Calculated properties

1. MnPtGe (space group P63/mmc, hexagonal): PET-OMat-S (machine-learned potential) lowest zone-centre optic mode frequency (negative when imaginary) -57.02 cm^-1
2. Ba2MnMoO6 (space group Fm-3m), at 4 GPa: SevenNet-0 (machine-learned potential) volume 14 Å³/atom; vs experimental value: Ba2MnMoO6 (Fm-3m) at ambient pressure: volume = 13.62 Å³/atom (diffraction)